Within DFT-PBEsol, Zn2SSe (space group P3m1) (at 1 GPa) is found to have a mean atomic volume of 20.5 A^3/atom.
Within PBE+D3(BJ), ZrSeTe (space group P-6m2) (-1% uniaxial strain along [11-20]) is found to have a calculated E_gap of 0.00 eV.
CdMgTe2 (space group P3m1) was studied in DFT-PBE, where its mean atomic volume equals 35.4 A^3/atom.
Within DFT (LDA), rutile TiO2 (space group P4_2/mnm) (+3% biaxial strain in the (110) plane) is found to have a lowest ω_opt(Γ) (< 0 if imaginary) of -213.6 1/cm, a direction-averaged optical dielectric constant of 8.261 and an orientationally averaged refractive index in the long-wavelength limit of 2.874. Measurements on unstrained TiO2 (rutile, P42/mnm) find an electronic permittivity of 7.3 (square of refractive index) and a refractive index of 2.71 (at 500 nm).
Within GFN1-xTB (tight binding), α-Ga2O3 (space group R-3c) (-1.5% biaxial strain in the (0001) plane) is found to have a mean atomic volume of 10.2 A^3/atom. Experiment gives unstrained Ga2O3 (C2/m) a volume of 10.44 Å³/atom (273 K, diffraction).
ordered Hf0.5Zr0.25Ti0.25O2 (space group I-4) (+1.2% biaxial strain in the (100) plane) was studied in DFT-PBEsol, where its calculated E_gap equals 3.39 eV.
Li2TaNbO6 (space group R3) (+1.5% biaxial strain in the (0001) plane) was studied in DFT-PBE, where its unit-cell parameter a equals 5.266 Å, its lattice parameter c equals 13.85 Å, its ρ equals 5.747 g/cm3, its average distance from each atom to its closest neighbor equals 1.953 Å, its min. O–1NN distance equals 1.904 Å and its longest O–X distance (X = first-shell neighbor) equals 2.322 Å.
Within EAM (force field), PtCoCu2 (space group R3m) is found to have a lowest ω_opt(Γ) (< 0 if imaginary) of 60.86 1/cm.
Within SevenNet-0 (machine-learned potential), L12 TaRh3 is found to have an enthalpy of formation of -0.61 eV/atom.
Within DFT-r2SCAN, Pb2TiMnO6 (space group P4/mmm) (+2% biaxial strain in the (001) plane) is found to have a calculated E_gap of 0.00 eV.
Within MACE-MPA-0 (machine-learned potential), InAlO3 (space group R-3c) is found to have an elastic stiffness coefficient c44 of 77.74 GPa, a Poisson's ratio from the Hill-averaged bulk and shear moduli of 0.370, a longitudinal sound speed in the polycrystalline material of 6.277 km s⁻¹, a speed of sound (shear waves, polycrystal) of 2.847 km s⁻¹ and a θ_D from the mean sound velocity of 439.9 K.
Within DFT-HSE06, ordered Sr3Sn0.5Ge0.5O (space group Pmma) (Pmma order with 33% unlike pairs) is found to have a calculated E_gap of 0.28 eV.
baddeleyite-type HfO2 (+1.5% biaxial strain in the (001) plane) was studied in DFT-PBEsol, where its unit-cell parameter a equals 5.154 Å, its lattice constant b equals 5.234 Å, its lattice parameter c equals 5.185 Å, its ρ equals 10.15 g/cm3, its average distance from each atom to its closest neighbor equals 2.087 Å and its min. Hf–1NN distance equals 2.057 Å. As measured, HfO2 (P21/c) has a = 5.116, b = 5.172, c = 5.295 Å (on the paper's own axes). As measured, unstrained HfO2 (monoclinic, baddeleyite type, P21/c) has a density of 10.108 g/cm³ (298 K, X-ray density).
A 2D form of ordered InSe0.5S0.5 was studied in WC (remark: doubtful), where its electron affinity (EA) equals 4.34 eV.
Within LAK, PdCo3 (space group Cmmm) is found to have a DOS within ~0.2 eV of E_F of 0.673 states/eV per atom, a mean magnitude of the group velocity on the Fermi surface of 3.973 10⁵ m/s, a spin polarization near the Fermi level of -64.59 % and a maximum site-projected spin moment of 2.088 Bohr magnetons.
ordered In0.5Sc0.5N (space group P4/mmm) was studied in SevenNet-l3i5 (machine-learned potential), where its incompressibility equals 177 GPa.